DFT results

Ga4Al2P5N (C2, #5), neutral Ga self-interstitial (Ga_i), 36-atom supercell, referenced to the pure elements | r2SCAN+D3(BJ)+SOC (remark: doubtful: it includes the strain energy of another functional's geometry) | formation energy 3.4 eV
Mg3Zn5Te8 (Cm) | DFT (PBE) | density 4.699 g/cm³ | mean distance to the nearest neighbour 2.703 Å | lattice constant a 15.46 Å | lattice constant b 8.892 Å | lattice constant c 7.305 Å | β of the conventional cell 90.03 °
PtPdZn2 (110) (Pmmm, #47), t_film = 6.6 Å | DFT (PBE) | density of states within about 0.2 eV of the Fermi level 0.349 states/eV per atom
LiGeTaO5 (C2/c, #15), neutral Ta on the Ge site (TaGe), 32 atoms per supercell | DFT (PBEsol) | net spin moment of the cell 0.999 μB | largest spin moment on one atom 0.252 μB
lithium aluminum disulfide (R3m, #160), Mg-for-Al substitution (MgAl), 1 in every 7 substituted | rSCAN (remark: doubtful: it includes the strain energy of another functional's geometry) | substitution energy 0.3 eV
TiSiC2 (11-20) (R3m, #160), t_film = 9.5 Å | DFT (PBEsol) | ionization energy 4.3 eV
Be3ZnS2Te2 (11-20) (R3m, #160), t_film = 7.7 Å | DFT (PBE) | mean distance to the nearest neighbour 2.214 Å | distance between the film's outermost nuclei 6.450 Å | shortest distance between two atoms 2.018 Å
rock salt magnesium monoxide (001), t_film = 4.3 Å | MACE-MPA-0 (machine-learned potential) | surface energy 0.7 J/m2; vs lab value: surface energy = 1.15 J/m² (rock-salt, (001) face)
Zn2SnGeO6 (Ima2) | DFT (PBE) | hole mass (harmonic mean over directions) 2.180 m_e
strontium boride (110) (Pm-3m, #221), t_film = 11.8 Å | PBEsol+D3 | calculated band gap 0.0 eV; vs lab value: bulk SrB6 (cubic hexaboride, Pm-3m): band gap = 1.15 eV (single crystal, ARPES)
AlN (Fm-3m), (001) surface, 4.0 Å film | DFT (PBE) | calculated smallest direct gap 3.045 eV; vs lab value: AlN (F-43m): smallest direct gap = 5.93 eV (film, spectroscopic ellipsometry)
La4Pb3 (I-43d, #220), Ga-for-Pb substitution (GaPb), 1 in every 12 substituted | DFT (PBEsol) | density of states within about 0.4 eV of the Fermi level 0.777 states/eV per atom
Nb2SiC (110) (P4/mmm, #123), t_film = 7.3 Å | DFT (PBE) | mean distance to the nearest neighbour 2.285 Å | distance between the film's outermost nuclei 5.907 Å | shortest distance between two atoms 2.088 Å
t-zirconium(IV) oxide (100), t_film = 14.3 Å | DFT (PBEsol) (remark: doubtful: the cells may differ in a second way, such as a distortion that only some of them made, so their differences needn't come from the stated change) | calculated band gap 3.5 eV; vs lab value: bulk ZrO2 (tetragonal, P42/nmc): band gap = 5.8 eV
CdZnTe2 (Cm, #8) | SevenNet-0+D3(BJ) (machine-learned potential) | bulk modulus 44 GPa
C40 vanadium disilicide (0001) (P6422, #181), t_film = 4.2 Å | PW91 | calculated band gap 0.0 eV; vs lab value: bulk VSi2 (P6222): band gap = 0 eV (a metal, no gap)